{"formula": "tolbachite (CuCl2)", "sg": "C2/m", "xc": "SCAN", "lattice constant a [Å]": 6.919, "b [Å]": 3.287, "lattice parameter c [Å]": 6.766, "angle between the a and c axes [deg]": 119.20, "lab value": "a = 6.897, b = 3.296, c = 6.816 Å (monoclinic layered, 293 K, x-ray powder diffraction, on the paper's own axes)"}
{"formula": "B1 RbF", "xc": "LDA", "zone-center TO phonon frequency [1/cm]": 172, "lab value": "zone-centre TO phonon 156 cm⁻¹ (infrared reflectivity oscillator fit)"}
{"formula": "rhombohedral perovskite CsGeI3", "case": "based on the r²SCAN-rVV10 crystal structure", "xc": "G0W0@r²SCAN", "calculated energy band gap [eV]": 1.4, "lab value": "band gap 1.6 eV"}
{"formula": "FeBr2", "sg": "P-3m1", "xc": "optB86b-vdW", "remark": "in its own antiferromagnetic order", "magnetic moment per atom [μB per atom]": 0.0, "lab value": "saturation moment per atom 1.416 μB (in a saturating field, 4.2 K, magnetization above the metamagnetic transition at 3.15 T)"}